Calculated properties

Crystal & Space group & Theory & Remark & Cell volume per atom [Å³/atom] & observed \\
\hline
In2Ga3N5 & C2 & PET-MAD-S 1.6 (machine-learned potential) & - & 13 & - \\
Ni$_2$Cu$_3$Ag & Amm2 & DFT (PBE) & - & 13 & - \\
Cu$_6$HfFeSb$_4$ & I4mm & MACE-MPA-0 (machine-learned potential) & - & 18 & - \\
InGa$_2$Al$_3$As$_5$P & Cm & PET-OMat-S (machine-learned potential) & - & 24 & - \\
BiSb3Se2Te4 & Cm & PBE+D3(BJ) & - & 31 & - \\
MgPbTi$_2$O$_6$ & I4mm & LDA+U & doubtful: it relaxed to a cell whose proportions differ from the given one's by over 8% & 12 & - \\
CoPdSi$_2$ & P2$_1$ & MACE-MPA-0 (machine-learned potential) & - & 12 & - \\
PtPdSi2 & Pmc21 & PET-OMat-S (machine-learned potential) & - & 15 & - \\
SnSi$_4$CGe$_4$ & Imm2 & PET-OMAD-S (machine-learned potential) & - & 20 & - \\
SnGeC$_2$ & R3m & PET-OMAD-S (machine-learned potential) & - & 14 & - \\
LaBiPb$_2$ & P4/mmm & r2SCAN meta-GGA & - & 31 & - \\
Rb3NaMg4F12 & Im-3m & SevenNet-0 (machine-learned potential) & - & 14 & - \\
Cs$_2$AgSbI$_6$ & P4/mmm & PET-MAD-S 1.6 (machine-learned potential) & - & 44 & - \\
Zn$_2$SiGeP$_4$ & I$\bar{4}$ & MACE-MPA-0 (machine-learned potential) & - & 20 & - \\
InGaSb$_2$ & Cm & PET-OMat-S (machine-learned potential) & - & 26 & - \\
InGa$_2$AsP$_2$ & Cc & PET-OMat-S (machine-learned potential) & - & 24 & - \\
NaLaHf2O6 & Imm2 & r2SCAN meta-GGA & - & 13 & - \\
K3PtO2 & P42/mnm & SevenNet-0 (machine-learned potential) & - & 23 & - \\
scheelite-type AgTcO4 & I41/a & MACE-MPA-0 (machine-learned potential) & - & 15 & volume 13.84 Å³/atom (100 K, diffraction) \\
KMo$_3$Te$_3$ & P6$_3$/m & SevenNet-0 (machine-learned potential) & - & 29 & - \\
InAl$_3$O$_6$ & Cm & DFT (PBE) & - & 11 & - \\
Hf2TiN3 & Immm & MACE-MPA-0 (machine-learned potential) & - & 11 & - \\
Ta$_2$NbC$_3$ & C2/m & DFT (PBEsol) & - & 11 & - \\
Sc3TiN4 & Pm-3m & PET-OMat-S (machine-learned potential) & - & 11 & - \\